Li4OI2 in I4/mmm, #139 was studied in r2SCAN+D3(BJ)-ATM (remark: doubtful), where its hole effective mass mh* harmonically averaged over directions equals 1.117 mₑ.

Within vdW-DF3-opt1, VCoGe in P63/mmc, #194 (under biaxial strain of -2.4% in the (0001) plane) is found to have a calculated bandgap of 0.00 eV.

Within HSE06, Al2CO in P-4m2, #115 is found to have an electron effective mass m* of 0.28 mₑ.

Li3Lu2ScPt3Sn3 in Imm2, #44 was studied in PET-OMAD-S (machine-learned potential), where its E_form equals -0.91 eV per atom.

Zn2TiGeO6 in R3 was studied in HSE06, where its calculated minimum vertical band gap equals 4.777 eV.

Within HSE06, ordered In0.5Ga0.25Al0.25As in Pm, #6 is found to have a cell volume per atom of 25.6 Å^3/atom.

Within TPSS, MgAuCu2 in I4/mmm, #139 is found to have an average DOS within approximately ±0.2 eV of the Fermi level of 0.296 states/eV per atom and a mean Fermi velocity ⟨vF⟩ of 11.04 10⁵ m/s.

Within HSE06, Ag2GeS3 in Cc is found to have a cell volume per atom of 22.6 Å^3/atom. In experiments on Ag2GeS3 (Cmc21), the volume is 22.06 Å³/atom (diffraction).

Within HSE06, alpha-Pt2Si (-1% strain applied along the [001] axis) is found to have an average DOS within approximately ±0.2 eV of the Fermi level of 0.212 states/eV per atom, a mean Fermi velocity ⟨vF⟩ of 12.04 10⁵ m/s, a strain-induced change in total energy of 1.090 meV atom⁻¹ and a uniaxial tensile stress (negative in compression) of -1.946 GPa.

MgCuF4 in P21/c, #14 was studied in WC (remark: doubtful: it includes the strain energy of another functional's geometry), where its E_form equals -2.47 eV per atom.

Within PBEsol, ordered Rb0.75K0.25CuO in Imm2, #44 is found to have an isotropic shear modulus μ (Hill approximation) of 7.92 GPa, a Young's modulus E in the Hill approximation of 21.60 GPa, a largest normal-mode wavenumber at the simulation cell's Brillouin-zone center of 623.4 cm-1, an excess enthalpy over a mechanical mixture of Cmcm KCuO and Cmcm RbCuO of 3.505 meV atom⁻¹, an isotropic Poisson ratio (VRH) of 0.364 and a longitudinal sound speed in the polycrystalline material of 3.145 km/s.

Within LDA, MgCN2 in R-3m, #166 (under biaxial strain of -2% in the (0001) plane) is found to have a cell volume per atom of 10.3 Å^3/atom.

Within r2SCAN, In7As2Sb5 in R3m, #160 (+0.75% strain applied along the [11-20] axis) is found to have a strain-induced change in total energy of 0.315 meV atom⁻¹ and a uniaxial tensile stress (negative in compression) of 0.429 GPa.

Within OFR2, MoPd5 in P-62m, #189 is found to have an average DOS within approximately ±0.2 eV of the Fermi level of 0.983 states/eV per atom.

Within r2SCAN, MgPbSn2Te4 in P2/m (+4.5% biaxial strain in the (001) plane) (remark: doubtful: the gap is so narrow that the bands may be crossed or inverted) is found to have a calculated bandgap of 0.08 eV.

MgCdZnSe3 in R3m, #160 was studied in r2SCAN, where its hole effective mass mh* harmonically averaged over directions equals 0.392 mₑ.